First-principles data

Q: What does r²SCAN give for Cr₃Ta₃Ge₂ (R32)?
A: The density of states within about 0.2 eV of the Fermi energy is 0.476 states/eV per atom.

Task: estimate the r²SCAN result for alpha-Zn3P2 (P42/nmc).
Answer: electron band mass 0.18 m0

Q: What does PET-MAD-S 1.6+D3(BJ) (machine-learned potential) give for ordered Mg₀.₅Zn₀.₅Se (R3m) (ε_biax = +2.4% in the (101̄0) plane)?
A: The ΔE vs. the undeformed cell is 7.968 meV atom⁻¹ and the average in-plane stress (σxx + σyy)/2 (tensile > 0) is 2.195 GPa.

Task: estimate the MS2 result for BiBeNa (P4/nmm).
Answer: electron band mass 0.32 m0

Task: estimate the HSE result for Bi₂InSe₄ (Pbam) (fixed InBi₂S₄ cell).
Answer: density of states within about 0.4 eV of the Fermi energy 0.317 states/eV per atom

Q: What does r²SCAN give for MoAsP (Pca2₁) (ε_biax = -1% in the (001) plane)?
A: The mean atomic volume is 15.7 Å³ per atom.

Q: What does r²SCAN give for Mg₂Ba (C2/c) (remark: doubtful: it includes the strain energy of another functional's geometry)?
A: The ΔHf is -0.03 eV per atom.
Experimentally, Mg2Ba (β) has a formation enthalpy of -6.3 kJ/mol, or -0.0218 eV/atom.

Task: estimate the GGA-PBEsol result for AlFe₇N₂ (P4/mmm) (fixed Fe₇InN₂ cell).
Answer: magnetic moment per atom 1.18 Bohr magnetons per atom

Task: estimate the GGA-PBEsol result for MoWN2 (P-6m2) (at 20 GPa).
Answer: density of states within about 0.4 eV of the Fermi energy 0.502 states/eV per atom

Task: estimate the PET-OMat-S (machine-learned potential) result for MoTa₇ (I4/mmm) (ε_biax = +0.5% in the (001) plane).
Answer: mean atomic volume 18.0 Å³ per atom

Task: estimate the vdW-DF result for Bi₂S₂Se (R3m).
Answer: mean atomic volume 30.3 Å³ per atom

Task: estimate the HSE result for In₂Ni₃AgZr₂ (P4̄m2) (+1.5% strain applied along the [001] axis).
Answer: calculated band-gap energy 0.00 eV

Q: What does LDA (VWN) give for LaIrSbO6 (P312) (-1.5% biaxial strain in the (0001) plane)?
A: The magnetic moment per atom is 0.10 Bohr magnetons per atom.

Task: estimate the r²SCAN result for TiNbGa2As2 (P4mm) (on the lattice of TiNbSi2As2).
Answer: bulk modulus 162 GPa

Q: What does TM give for GaCoU (P6̄2m) (ε_biax = +2.4% in the (0001) plane)?
A: The density of states within about 0.2 eV of the Fermi energy is 1.019 states/eV per atom, the spin polarization ratio near the Fermi energy is 32.43 % and the largest local magnetic moment (spin contribution) is 1.588 μ_B.

Q: What does DSH give for C8H4As2 (P21/c) (at 4 GPa)?
A: The calculated minimum direct band gap is 1.684 eV.

Q: What does PET-OMat-S (machine-learned potential) give for Co₃Ti₄ (R3̄)?
A: The mean atomic volume is 13.6 Å³ per atom.

Q: What does GGA-PBEsol give for AlGa₂N₃ (P3m1) (ε_biax = -1% in the (0001) plane)?
A: The mean atomic volume is 10.9 Å³ per atom.

Q: What does r²SCAN give for NiCoZn₂Cr₂ (Amm2)?
A: The calculated band-gap energy is 0.00 eV.

Task: estimate the HSE result for Mg2LaPt (Cmcm).
Answer: calculated band-gap energy 0.00 eV

Q: What does r²SCAN give for Pb₂CaTe₃ (C2/m)?
A: The mean atomic volume is 34.3 Å³ per atom.

Q: What does PET-MAD-S 1.6 (machine-learned potential) give for ordered CdS₀.₂Se₀.₂Te₀.₆ (R3m)?
A: The G_VRH is 13.59 GPa, the Young's modulus E in the Hill approximation is 36.82 GPa, the C11 is 63.60 GPa, the C12 is 31.40 GPa, the C13 is 29.92 GPa and the C33 is 71.51 GPa.

Q: What does rev-vdW-DF2 give for CdO (Fm-3m) (-2% biaxial strain in the (001) plane)?
A: The mean atomic volume is 13.1 Å³ per atom.
As measured, unstrained CdO (Fm-3m) has a volume of 12.95 Å³/atom (diffraction).

Q: What does M08-HX give for spinel Ga₂ZnO₄?
A: The calculated band-gap energy is 8.00 eV.